Crystal, Symmetry, Case, lab value, Theory, Result
monoclinic Cs2PdF4, "C2/m, monoclinic", -, -, r2SCAN+rVV10, shear modulus 8 GPa; Young's modulus 22 GPa
Mg2AlO2(BO3), P2/m, -, -, hybrid DFT (HSE06), computed least direct gap 5.07 eV
rhombohedral Sc2SbS, "R-3m, rhombohedral", -, -, DFT (PBE), bulk modulus 79 GPa
triclinic BaAuF7, "P-1, triclinic", -, -, DFT (r2SCAN), net magnetic moment 0.0 μB per atom
orthorhombic SrPb, "Cmcm, orthorhombic", -, -, DFT (r2SCAN), bulk modulus 31 GPa
monoclinic LuPaIr2, "C2/m, monoclinic", -, -, DFT (PBEsol), density 16.27 g/cm³; states at Fermi level 0.81 per eV per atom
Ti2O3(SO4), P6222, -, -, hybrid DFT (HSE06), computed least direct gap 4.48 eV; density 2.91 g/cm³; energy above competing phases 103 meV/atom
tetragonal UMn2B2, "I4/mmm, tetragonal", -, -, DFT (r2SCAN), largest atomic moment 2.73 μB; magnetisation 0.39 T; size of the spin polarisation at Fermi level 45 %; lead of parallel spins over the best other order -49 meV per magnetic atom
orthorhombic NiPdPt2O6, "Cmmm, orthorhombic", -, -, DFT (r2SCAN), largest atomic moment 1.67 μB; magnetisation 0.00 T; lead of parallel spins over the best other order -8 meV per magnetic atom
tetragonal HfTaGe, "P4/nmm, tetragonal", -, -, DFT (r2SCAN), density 13.11 g/cm³; cohesive energy 6.68 eV/atom; states at Fermi level 0.351 per eV per atom
TiBr3, Cmcm, bands: r2scan, -, DFT (r2SCAN), width W of the frontier d bands 1.01 eV; strongest hopping in the frontier d bands 0.176 eV; dimensions in which the strong hoppings join the ions 2; spread of the frontier d orbitals' levels 0.11 eV
orthorhombic Li4TiO4, "I222, orthorhombic", -, -, r2SCANh, net magnetic moment 0.0 μB per atom
okayamalite (Ca2SiB2O7), -, -, -, hybrid DFT (HSE06), computed least direct gap 7.82 eV; density 3.31 g/cm³; energy above competing phases 10 meV/atom
orthorhombic CuMnTe2, "Pca2_1, orthorhombic", -, -, DFT (r2SCAN), volume 28 Å³ per atom
1T-ZrS2, "P-3m1, trigonal", start: r²SCAN, -, G0W0 from r2SCAN, least direct gap by G0W0 from r2SCAN 2.81 eV; excess of the least direct gap over the band gap by G0W0 from r2SCAN 0.66 eV
Ca3Ti3Ni4Si4, P-3m1, -, -, DFT (PBE), density 3.64 g/cm³; energy above competing phases 127 meV/atom; cohesive energy 4.75 eV/atom; states at Fermi level 0.52 per eV per atom
hexagonal LuRhBi, "P-62m, hexagonal", -, -, DFT (r2SCAN), volume 21 Å³ per atom
trigonal AuCdSn, "P-3m1, trigonal", -, -, DFT (r2SCAN), volume 25 Å³ per atom
orthorhombic Ti5W3B4N4, "Pmm2, orthorhombic", -, -, DFT (r2SCAN), shear modulus 201 GPa; Young's modulus 495 GPa
orthorhombic Cs2SiAs2, "Ibam, orthorhombic", -, -, HSEsol, net magnetic moment 0.0 μB per atom
monoclinic LiAgCuO2, "C2/m, monoclinic", -, -, DFT (r2SCAN), volume 11 Å³ per atom
monoclinic CuI, "Pm, monoclinic", -, "CuI (marshite, γ, sphalerite type, F-43m): density = 5.68 g/cm³", vdW-DF-cx, density 6.01 g/cm³; energy above competing phases 58 meV/atom
hexagonal Cs2HfF6, "P-62m, hexagonal", -, -, HSEsol, formation energy -3.5 eV per atom
tetragonal LaCe2I2Br5, "I4/mmm, tetragonal", -, -, r2SCAN+U, volume 34 Å³ per atom
hexagonal LiRhSi, "P6_3/mmc, hexagonal", -, -, DFT (r2SCAN), volume 13 Å³ per atom
SrCd2I6, P-31m, -, -, r2SCAN+rVV10, volume 39 Å³ per atom
orthorhombic LiFeO2, "Pnnm, orthorhombic", -, "LiFeO2 (alloy, Fm-3m): formation enthalpy = -750.7 kJ/mol, or -1.945 eV/atom (solution calorimetry)", hybrid DFT (HSE06), formation energy -1.8 eV per atom
tetragonal Nb2VAl, "P4_2/mmc, tetragonal", -, -, DFT (r2SCAN), volume 17 Å³ per atom
tetragonal Li2HgO2, "I4/mmm, tetragonal", -, -, DFT (r2SCAN), formation energy -1.5 eV per atom
monoclinic AlSeCl, "P2_1/c, monoclinic", -, -, r2SCAN+rVV10, volume 26 Å³ per atom
orthorhombic TlFeF4, "Ama2, orthorhombic", -, -, DFT (PBE), density 4.40 g/cm³; energy above competing phases 27 meV/atom; cohesive energy 3.99 eV/atom
orthorhombic YMn2GeC, "Cmcm, orthorhombic", -, -, DFT (r2SCAN), density 6.26 g/cm³; energy above competing phases 33 meV/atom; cohesive energy 4.87 eV/atom; states at Fermi level 0.46 per eV per atom